{"formula": "Bi2Se2Te", "sg": "No. 71", "observed": "Bi2Se2Te (alloy, R-3m): band gap 0.25 eV (ARPES at 10-80 K)", "xc": "HSE12s", "theoretical electronic band gap [eV]": 0.83}
{"formula": "NiTeS2", "sg": "R-3m", "case": "(11-20) surface, 5.1 Å film", "xc": "DFT-PBEsol", "theoretical electronic band gap [eV]": 0.00}
{"formula": "Zr3Ga7", "sg": "C2/m", "xc": "v2-sregTM", "theoretical electronic band gap [eV]": 0.00}
{"formula": "AtCaHO", "sg": "No. 12", "xc": "LAK", "theoretical electronic band gap [eV]": 2.82}
{"formula": "Cu3NiPt2", "sg": "No. 12", "xc": "GAM", "theoretical electronic band gap [eV]": 0.00}
{"formula": "ScNiAl2", "case": "(001) film, about 13 Å thick", "xc": "DFT-r2SCAN", "theoretical electronic band gap [eV]": 0.00}
{"formula": "Sn", "sg": "Pa-3", "case": "(110) surface, 6.4 Å film", "observed": "bulk Sn (Fd-3m): band gap 0 eV (at an unstated temperature)", "xc": "DFT (LDA)", "theoretical electronic band gap [eV]": 0.00}
{"formula": "BrIPb", "sg": "No. 189", "xc": "DFT-HSE06", "theoretical electronic band gap [eV]": 2.58}